{"formula": "PbBr2", "sg": "Pnma", "case": "on the lattice of PbCl2", "xc": "GGA-PBEsol", "remark": "without LO-TO splitting", "highest Γ-point phonon frequency [cm⁻¹]": 164}
{"formula": "cubic PbZrO3", "xc": "GGA-PBE", "bulk modulus K [GPa]": 157, "experimental value": "PbZrO3 (Pbam): bulk modulus = 102 GPa"}
{"formula": "Sn2HfRuO6", "sg": "P4/mmm", "xc": "RPBE", "theoretical bandgap [eV]": 0.00}
{"formula": "γ-Ge3N4", "sg": "Fd-3m", "xc": "PBE+D3(BJ)", "formation energy per atom [eV/atom]": -0.07, "experimental value": "Ge3N4 (phase not stated): formation enthalpy = -67 kJ/mol (298 K)"}
{"formula": "NbN", "sg": "Fm-3m", "case": "at 7.5 GPa", "xc": "r²SCAN", "remark": "doubtful", "mean density of states in a window of roughly ±0.2 eV centred on EF [states/eV per atom]": 0.443}
{"formula": "GaCN2", "sg": "P6_3/mmc", "xc": "revPBE", "mean density of states in a window of roughly ±0.2 eV centred on EF [states/eV per atom]": 0.150}
{"formula": "Pb3VO4F3", "sg": "R3", "xc": "PBE+U", "largest single-site spin moment (m_max) [μB]": 0.000}
{"formula": "Pt3PdGe2Si2", "sg": "Pm", "xc": "PET-OMat-S (machine-learned potential)", "softest optical mode frequency at q = 0 (negative if unstable) [cm⁻¹]": 35.13}
{"formula": "Y4Pd4GaBi", "sg": "P4/m", "xc": "PET-OMAD-S (machine-learned potential)", "single-crystal elastic constant C44 [GPa]": 36.22}
{"formula": "KBiHfTiO6", "sg": "F-43m", "xc": "r²SCAN", "remark": "without LO-TO splitting", "highest Γ-point phonon frequency [cm⁻¹]": 874}
{"formula": "PdSe", "sg": "P6_3/mmc", "case": "+2% uniaxial strain parallel to [0001]", "xc": "SCAN", "theoretical bandgap [eV]": 0.00, "experimental value": "unstrained PdSe (P42/m): band gap = 0.2 eV (thermal gap)"}
{"formula": "Li5PS4Cl2", "sg": "Amm2", "case": "under biaxial strain of +1% in the (001) plane, other dimensions fixed", "xc": "GGA-PBE", "mh* (harmonic average over directions) [m0]": 1.544, "elastic strain energy [meV/atom]": 0.890, "avg. in-plane stress (+ = tension) [GPa]": 0.715}
{"formula": "Pb2BiNbO6", "sg": "P4/mmm", "xc": "MACE-MPA-0 (machine-learned potential)", "average volume per atom [Å³/atom]": 15.7}
{"formula": "K3Re2OBr10", "sg": "I4/mmm", "xc": "MACE-MPA-0 (machine-learned potential)", "remark": "without LO-TO splitting", "highest Γ-point phonon frequency [cm⁻¹]": 648}
{"formula": "W2MoCrC4", "sg": "Cm", "xc": "PET-OMat-S (machine-learned potential)", "speed of sound (shear waves, polycrystal) [km s⁻¹]": 4.528, "elastic Debye temperature θD [K]": 691.8}
{"formula": "Gd2Sn2O7", "sg": "Fd-3m", "case": "-4.5% biaxial strain in the (001) plane", "xc": "GGA-PBE", "largest single-site spin moment (m_max) [μB]": 6.771, "elastic strain energy [meV/atom]": 59.53, "avg. in-plane stress (+ = tension) [GPa]": -16.23, "experimental value": "unstrained Gd2Sn2O7 (pyrochlore, Fd-3m): ordered moment = 6 μB (for Gd, 0.1 K, powder neutron diffraction)"}
{"formula": "BaSrZr2O6", "sg": "P4/mmm", "xc": "HSE06@PBE", "theoretical Eg^dir [eV]": 5.429}
{"formula": "ErNiBi", "sg": "F-43m", "case": "on the lattice of ScNiBi", "xc": "LDA", "remark": "doubtful", "mean density of states in a window of roughly ±0.2 eV centred on EF [states/eV per atom]": 5.560, "spin polarization near EF [%]": -97.49}
{"formula": "AlB3N4", "sg": "P3m1", "case": "+2% isotropic strain within the (11-20) plane", "xc": "GGA-PBEsol", "mh* (harmonic average over directions) [m0]": 0.919}
{"formula": "CaCd2As2", "sg": "P-3m1", "xc": "MACE-MPA-0 (machine-learned potential)", "average volume per atom [Å³/atom]": 24.9, "experimental value": "volume = 23.99 Å³/atom (diffraction)"}
{"formula": "W15Co", "sg": "Pm-3m", "xc": "PET-OMat-S (machine-learned potential)", "formation energy per atom [eV/atom]": 0.07}
{"formula": "V2W5N7", "sg": "Amm2", "xc": "r²SCAN", "remark": "doubtful: it includes the strain energy of another functional's geometry", "formation energy per atom [eV/atom]": -0.53}
{"formula": "Zr2MoN3", "sg": "P-3m1", "case": "-0.8% uniaxial strain parallel to [0001]", "xc": "PET-OMat-S (machine-learned potential)", "average volume per atom [Å³/atom]": 11.4}
{"formula": "Pb2GeSiO8", "sg": "C2/m", "case": "at the lattice parameters of Sn2GeSiO8", "xc": "mBJ", "mh* (harmonic average over directions) [m0]": 0.863}